PBE gives ordered Sn$_{0.5}$Ge$_{1.5}$Pb (No. 119) an atomic volume of 32.5 A^3/atom.

PBE predicts that Co$_{3}$Ir (No. 221) (remark: without LO-TO splitting) has a highest optical phonon frequency at Γ of 201 cm⁻¹.

rev-vdW-DF2 predicts that Ge$_{2}$As$_{2}$Te$_{5}$ (No. 164) (at a pressure of 3 GPa) has an atomic volume of 26.1 A^3/atom.

rVV10 predicts that NbZrPb$_{2}$O$_{6}$ (No. 99) has an atomic volume of 14.6 A^3/atom.

LDA gives TaMoSe$_{4}$ (No. 187) a mean density of states in a window of roughly ±0.2 eV centred on E$_{F}$ of 0.442 states/eV per atom.

PBEsol gives Cd2ZnSe3 (P3m1) (+1.5% biaxial strain in the (11-20) plane, other dimensions held) an average nearest-neighbor distance of 2.563 Å, a minimum first-shell coordination distance d$_{min}$ of Zn of 2.469 Å and a distance from zinc to the furthest atom in its first coordination sphere of 2.555 Å.

PBEsol gives ordered Ca$_{0.5}$Sr$_{0.5}$SnO$_{3}$ (No. 123) (at a pressure of 3 GPa) an atomic volume of 12.9 A^3/atom.

rev-vdW-DF2 predicts that VMo$_{3}$Se$_{4}$Te$_{4}$ (No. 8) (+1% uniaxial deformation along [100]) has a mean density of states in a window of roughly ±0.4 eV centred on E$_{F}$ of 0.499 states/eV per atom, an E(ε) − E(0) of 0.236 meV per atom and a uniaxial stress (tension positive) of 0.353 GPa.

PBE gives Pt$_{3}$Ti$_{3}$Ge$_{2}$Si (No. 156) (under biaxial strain of -1% in the (0001) plane) an E(ε) − E(0) of 3.238 meV per atom and a mean in-plane stress (negative in compression) of -2.983 GPa.

PBE predicts that ordered Sc$_{0.5}$In$_{0.5}$N (No. 166) (+0.75% uniaxial deformation along [0001]) has a minimum optical phonon frequency ω$_{min}$ at the Γ point (imaginary modes negative) of 120.8 cm⁻¹ and an ε$_{∞}$ (isotropic average) of 9.289.

PET-OMAD-S (machine-learned potential) gives PbCdAs$_{2}$ (No. 39) a shear modulus (VRH average) of 16.70 GPa, an isotropic Young's modulus in the Voigt–Reuss–Hill (VRH) scheme of 44.58 GPa, a Poisson's ratio ν$_{H}$ in the Hill approximation of 0.335, a longitudinal sound velocity v$_{l}$ (polycrystalline) of 3.192 km s⁻¹, an aggregate shear-wave velocity V$_{S}$ of 1.591 km s⁻¹ and a Debye temperature (elastic) of 171.9 K.

HSE06 gives nickel fluoride (No. 136) (in the unit cell of VF$_{2}$) a computed bandgap energy of 5.54 eV. When unstrained NiF2 (P42/mnm) is measured, the band gap is 9.0 eV.

optB88-vdW predicts that B$_{2}$NP (No. 160) (remark: without LO-TO splitting) has a highest optical phonon frequency at Γ of 961 cm⁻¹.

PET-OMat-S (machine-learned potential) gives CuRu$_{2}$ (No. 225) (remark: without LO-TO splitting) a highest optical phonon frequency at Γ of 291 cm⁻¹.

r²SCAN+rVV10 predicts that ordered PbZr$_{0.5}$Ti$_{0.5}$O$_{3}$ (No. 123) (at a pressure of 6 GPa) has an atomic volume of 12.9 A^3/atom.

MEAM (force field) gives CuCo$_{2}$ (No. 164) (under biaxial strain of -2% in the (0001) plane) an atomic volume of 11.2 A^3/atom.

MS2 predicts that ordered Ba$_{0.5}$Ca$_{0.5}$ZrO$_{3}$ (No. 63) (remark: doubtful: it includes the strain energy of another functional's geometry) has a formation energy of -3.46 eV/atom.

PBE predicts that Al$_{5}$P$_{3}$N$_{2}$ (No. 160) has an atomic volume of 16.4 A^3/atom.

PBE gives In4GaAlN6 (P3m1) (+1% uniaxial strain along [11-20]) an average electron effective mass of 0.07 m₀.

RPBE gives CoAl3 (P4/mmm) a formation energy of -0.25 eV/atom. Experimentally, CoAl3 (phase not stated) has a formation enthalpy of -36.4 kcal/mol (298 K).

PBEsol predicts that rubidium tetrafluoroborate (No. 63) has an atomic volume of 18.1 A^3/atom. In the lab, RbBF4 (Pnma) shows a volume of 15.61 Å³/atom (diffraction).

PET-OMat-S (machine-learned potential) predicts that ordered W$_{0.75}$Mo$_{0.25}$O$_{3}$ (No. 25) (under biaxial strain of -3% in the (001) plane) has an atomic volume of 13.9 A^3/atom.

GW (G0W0 from LDA) predicts that Pb2TeS (R-3m) has a computed smallest direct gap of 0.802 eV.

MACE-MPA-0 (machine-learned potential) gives FeCo2Ni4Au (Pmm2) a minimum optical phonon frequency ω$_{min}$ at the Γ point (imaginary modes negative) of 101.6 cm⁻¹.